PBEsol gives InGaPSb [P3m1] (at 3 GPa) a mean atomic volume of 26 A^3/atom.
PBE predicts that rhombohedral aluminum carbide (biaxial ε∥ = +3%, (0001) plane) has an ε⊥ (normal to the (0001) plane) of -0.849 %.
PET-MAD-S 1.6 (machine-learned potential) predicts that Ga3PAsSb [Imm2] has a bulk modulus B of 62 GPa.
LDA predicts that hcp nickel (+0.8% [1-100] uniaxial strain) (remark: doubtful) has an average vF of 1.983 10⁵ m/s.
GLLB-SC gives Al4Te2SeS [P3m1] (+2% uniaxial strain along [1-100]) a calculated E_gap of 1.7 eV.
PBE predicts that ZrO2 [P42/nmc] has a calculated E_gap of 4.1 eV. Experiment gives ZrO2 (P42/nmc) a band gap of 5.8 eV (tetragonal).
PBE gives RuSr2GeO6 [I4/m] a mean atomic volume of 12 A^3/atom.
r2SCAN predicts that Ti2ZrHfBa4O12 [Amm2] (biaxial ε∥ = -2%, (100) plane) has a calculated smallest direct gap of 2.811 eV.
PBE0@PBE predicts that ordered Ge2.5Sn0.5N4 [I-4] has a calculated smallest direct gap of 3.486 eV.
PBEsol gives silver tantalate [R-3c] (+3% [1-100] uniaxial strain) an average lateral strain of -1.407 %.
GFN1-xTB (tight binding) gives ordered W0.75Mo0.25Se2 [Cmcm] a calculated E_gap of 1.3 eV.
PBEsol gives Pt4SiGe3 [Pm] (-1% biaxial strain in the (100) plane) a mean atomic volume of 16 A^3/atom.
PBE gives ordered AlP0.5As0.5 [R3m] a me* of 0.32 mₑ.
PBEsol predicts that ordered Ge0.5Si0.5O2 [Ima2] (same cell size and shape as SnSiO4) has an average nearest-neighbour interatomic distance of 1.705 Å and an average Ge-site bond length (4 nearest neighbors) of 1.782 Å.
PBE gives SiO2 [Ima2] (+3% shear strain between [001] and [100]) a calculated E_gap of 5.6 eV. In the lab, unstrained SiO2 (quartz, P3121) shows a band gap of 9.0 eV (approximate).
GFN1-xTB (tight binding) gives zirconium disulfide [Pca21] (-1.5% [100] uniaxial strain) (remark: doubtful) a me* of 2.72 mₑ.
PBE gives CSi3 [P-4m2] a density of states N(E) averaged over approximately EF ± 0.2 eV of 0.133 states/eV per atom.
B3PW91 predicts that ordered Sn0.125Si0.375Ge0.5 [P-43m] (biaxial ε∥ = -0.75%, (111) plane) has a calculated E_gap of 1.4 eV.
SevenNet-0 (machine-learned potential) gives Lu2InGaO6 [P-6m2] a mean atomic volume of 13 A^3/atom.
PBEsol predicts that L10 PtCo (NSP calculation) has a mean atomic volume of 13 A^3/atom. In the lab, PtCo (P4/mmm) shows a volume of 13.34 Å³/atom (diffraction).
r2SCAN gives Ta3NbO10 [Pmm2] a me* of 0.60 mₑ.
PET-OMat-S+D3(BJ) (machine-learned potential) gives MoWS2Te2 [P3m1] (shear strain of +2.25% between the [1-100] and [0001] directions) an E(ε) − E(0) of 0.607 meV atom⁻¹ and a shear component of the stress tensor of 0.426 GPa.
PBEsol gives Ni3GeSi2 [Pm] (-1% [001] uniaxial strain) (remark: doubtful: the k-mesh, or the interpolation on it, may be too coarse) an E(ε) − E(0) of 0.457 meV atom⁻¹ and a uniaxial stress (tension positive) of -0.942 GPa.
PBEsol predicts that ordered GaP0.5As0.5 [P3m1] has a calculated smallest direct gap of 0.809 eV. As measured, GaP0.5As0.5 (alloy, F-43m) has a smallest direct gap of 2.04 eV (polycrystal, 1e+17 carriers per cm³, 300 K, electroreflectance).
HSE06@PBE gives WSSe [P3m1] a calculated E_gap of 1.2 eV. Experimentally, WSSe (P3m1) has an optical gap of 1.89 eV (film, 1 layer, 4 K, reflectance contrast and photoluminescence).
rev-vdW-DF2 gives MoTiTe4 [C2/m] (-2% [010] uniaxial strain) a density of states N(E) averaged over approximately EF ± 0.4 eV of 0.747 states/eV per atom, an E(ε) − E(0) of 2.441 meV atom⁻¹ and a uniaxial stress (tension positive) of -1.200 GPa.
PBEsol gives a sheet of Sn4SeS7 a lattice constant a of 7.320 Å, an average nearest-neighbour interatomic distance of 2.579 Å and an out-of-plane distance between the outermost atoms of 3.108 Å.
PBEsol+D3 gives Cd4Mg3SeTe6 [Cm] (biaxial ε∥ = -2%, (001) plane) an E(ε) − E(0) of 3.357 meV atom⁻¹ and a mean biaxial stress (tension positive) of -0.894 GPa.
PBEsol gives ordered Sn0.5Si0.5O2 [Cmmm] a calculated E_gap of 2.1 eV.
SevenNet-0+D3(BJ) (machine-learned potential) gives Hg2CdTe3 [P3m1] a mean atomic volume of 35 A^3/atom.
PET-OMat-S (machine-learned potential) gives hexagonal niobium diboride (+0.5% [1-100] uniaxial strain) a mean atomic volume of 9 A^3/atom.
PBEsol predicts that GaAl2Sb3 [P3m1] (at 3 GPa) has a lattice constant a of 4.278 Å, a cell length c of 10.47 Å, a mass density of 4.892 g/cm³, an average nearest-neighbour interatomic distance of 2.615 Å, a d_min(Al–first shell) of 2.620 Å and a longest Al–X distance (X = first-shell neighbor) of 2.629 Å.